Task: estimate the WC result for delta-HAlO₂ (Pmn2₁, No. 31) (remark: without LO-TO splitting).
Answer: top optical phonon 1692 cm-1
In experiments on HAlO2 (boehmite, orthorhombic, Cmc21), the highest zone-centre phonon is 3290 cm⁻¹ (powder, 300 K, FTIR).

Q: What does HSE06@PBE give for RuIn3 (P42/mnm) (+3% uniaxial strain along [110], other dimensions held)?
A: The calculated band gap is 0.56 eV.

Task: estimate the EAM (force field) result for Ni₃Pt₂Co₃ (Pm, No. 6) (uniaxially strained by +3% along [010]).
Answer: energy relative to the unstrained cell 4.485 meV/atom and uniaxial stress, positive in tension 3.857 GPa

Task: estimate the PBEsol result for SnGe2SeTe2 (P3m1) (-0.75% biaxial strain in the (0001) plane).
Answer: volume 26.0 Å³/atom

Q: What does PET-OMat-S (machine-learned potential) give for rock-salt scandium(III) nitride (Fm-3m, No. 225)?
A: The shear modulus (Hill average) is 152.5 GPa, the Young's modulus (Hill average) is 363.3 GPa, the elastic constant C11 is 379.3 GPa, the elastic constant C12 is 104.4 GPa, the elastic constant C44 is 163.5 GPa and the Poisson's ratio (Hill average) is 0.191.

Q: What does WC give for Al5BN6 (R3)?
A: The mean electron mass is 0.35 m_e.

Task: estimate the LDA result for HgZnSe2 (P3m1) (-0.8% biaxial strain in the (10-10) plane).
Answer: energy relative to the unstrained cell 0.885 meV/atom and mean in-plane stress, positive in tension -0.734 GPa

Task: estimate the PBEsol result for Cd₂CaBaO₄ (P4/mmm, No. 123).
Answer: energy of formation -1.75 eV/atom

Task: estimate the r2SCAN result for Al₂Cu₄AgNi (R3m, No. 160) (uniaxially strained by +1.6% along [11-20]).
Answer: calculated band gap 0.00 eV

Q: What does RPBE give for SnTaSr₂O₆ (C2/m, No. 12) (remark: doubtful: it includes the strain energy of another functional's geometry)?
A: The energy of formation is -2.35 eV/atom.

Q: What does PET-OMAD-S (machine-learned potential) give for Al₂Co₂Ti (I4mm, No. 107) (uniaxially strained by +1% along [100])?
A: The energy relative to the unstrained cell is 0.724 meV/atom and the uniaxial stress, positive in tension is 1.807 GPa.

Q: What does AM05 give for Zn₆S₄SeTe (P3m1, No. 156)?
A: The calculated band gap is 0.25 eV.